First-principles data

r2SCAN meta-GGA gives HgPb3S3Se (Pmmm) a N(E) within ~0.2 eV of E_F of 0.048 states/eV per atom.

HSEsol gives Sc5Sb4Se (No. 87) a N(E) within ~0.2 eV of E_F of 0.204 states/eV per atom.

HSE06 hybrid DFT predicts that CaMg6Pr (No. 187) has a N(E) within ~0.2 eV of E_F of 0.808 states/eV per atom, a spin polarization around the Fermi energy of 38.72 % and a largest local spin magnetic moment μ_spin of 2.538 Bohr magnetons.

DFT-LDA gives tetrataenite (FeNi) a N(E) within ~0.2 eV of E_F of 0.658 states/eV per atom, a Fermi velocity averaged over the Fermi surface of 4.368 10⁵ m/s, a spin polarization around the Fermi energy of -28.24 % and a largest local spin magnetic moment μ_spin of 2.495 Bohr magnetons. In the lab, FeNi (alloy, Fm-3m) shows an ordered moment of 2.6 μB (for Fe, neutron diffuse scattering).

DFT (PBEsol) gives Ta3B4 (Immm) (+2.4% biaxial strain in the (001) plane) a N(E) within ~0.2 eV of E_F of 0.281 states/eV per atom, a strain energy of 22.12 meV per atom and an avg. in-plane stress (+ = tension) of 14.44 GPa.

MS0 gives V7Mo (P4/mmm) (on the lattice of Nb7Mo) a N(E) within ~0.2 eV of E_F of 2.211 states/eV per atom.

r2SCAN+D3(BJ) gives Ti3S4SeTe (No. 156) (at 4 gigapascals) a N(E) within ~0.2 eV of E_F of 0.300 states/eV per atom.

AM05 predicts that NiCuIr (No. 74) (at 4.5 gigapascals) has a N(E) within ~0.2 eV of E_F of 1.585 states/eV per atom, a spin polarization around the Fermi energy of -5.62 % and a largest local spin magnetic moment μ_spin of 0.260 Bohr magnetons.

DFT (PBEsol) predicts that Ti4PbSb (No. 187) has a N(E) within ~0.2 eV of E_F of 1.154 states/eV per atom.

N12 predicts that SrIn4As2 (No. 12) has a N(E) within ~0.2 eV of E_F of 0.393 states/eV per atom.

DFT-LDA gives CrIr7 (No. 225) (+1.5% equibiaxial strain in (111)) a N(E) within ~0.2 eV of E_F of 0.908 states/eV per atom, a spin polarization around the Fermi energy of 11.46 % and a largest local spin magnetic moment μ_spin of 1.372 Bohr magnetons.

vdW-DF2 predicts that Ti3HfCN3 (No. 123) has a N(E) within ~0.2 eV of E_F of 0.447 states/eV per atom.